| compound | space group | case | functional | result | experiment |
|---|---|---|---|---|---|
| kesterite Cu2ZnSnSe4 | I-4 | Cu-site Cd (CdCu) (site 1 of 2), 25% Cd | DFT (r2SCAN) | length of lattice vector a 5.824 Å; c lattice constant 11.54 Å; average bond length at the dopant site (4 nearest neighbors) 2.645 Å; volumetric strain based on volume per atom 5.911 % | - |
| Mo2CrIr5 | Amm2 | - | DFT (r2SCAN) | length of lattice vector a 4.348 Å; lattice constant b 5.452 Å; c lattice constant 9.527 Å | - |
| La2Pt6Zn | P-3m1 | - | DFT (r2SCAN) | length of lattice vector a 5.674 Å; c lattice constant 6.144 Å; ρ_calc 14.68 g/cm³; ⟨dNN⟩ 2.658 Å; shortest interatomic distance d_min 2.562 Å | - |
| Hf2Co5B4 | Fmmm | Mn substituting for Co (site 1 of 3), 1 in 15 | DFT (r2SCAN) | length of lattice vector a 4.843 Å; lattice constant b 8.793 Å; c lattice constant 10.63 Å; average bond length at the dopant site (4 nearest neighbors) 1.945 Å; volumetric strain based on volume per atom 0.503 % | - |
| TaRu3B | Pm-3m | Ta-site Mo (MoTa), 1 in 8 | DFT (r2SCAN) | length of lattice vector a 4.039 Å; average bond length at the dopant site (12 nearest neighbors) 2.826 Å; volumetric strain based on volume per atom -0.212 % | - |
| Ni3In7 | Im-3m | - | DFT (r2SCAN) | length of lattice vector a 9.182 Å | a = 9.18 Å (γ brass with voids, composition uncertain, 70-72 at.% In) |
| Hf5NbN6 | R32 | V substituting for Hf (site 2 of 2), 1 in 20 | DFT (r2SCAN) | length of lattice vector a 5.373 Å; c lattice constant 16.32 Å; average bond length at the dopant site (6 nearest neighbors) 2.205 Å; volumetric strain based on volume per atom -0.986 % | - |
| CsTmS2 | R-3m | - | DFT-PBEsol | length of lattice vector a 4.024 Å; c lattice constant 23.60 Å; ρ_calc 5.509 g/cm³; ⟨dNN⟩ 2.897 Å; shortest interatomic distance d_min 2.720 Å | a = 4.022, c = 23.941 Å |
| Cs2NbBr2I4 | C2/m | - | DFT (r2SCAN) | length of lattice vector a 13.74 Å; lattice constant b 8.131 Å; c lattice constant 6.775 Å; ρ_calc 4.535 g/cm³; ⟨dNN⟩ 2.947 Å; ∠(a, c) of the conventional cell 97.00 ° | - |
| Ti3Al | I4/mmm | Al-site Zn (ZnAl), 1 in 9 | DFT (r2SCAN) | length of lattice vector a 3.959 Å; c lattice constant 8.462 Å; average bond length at the dopant site (12 nearest neighbors) 2.866 Å; volumetric strain based on volume per atom -0.378 % | - |
| TiSe3 | P2_1/m | - | HSE06+D3 | length of lattice vector a 5.272 Å; lattice constant b 3.530 Å; c lattice constant 9.379 Å; ρ_calc 5.468 g/cm³; ⟨dNN⟩ 2.437 Å; average distance between Ti and its 8 nearest neighbours 2.649 Å | - |
| Hf8C5N3 | R-3m | - | DFT (r2SCAN) | length of lattice vector a 6.506 Å; c lattice constant 15.93 Å | - |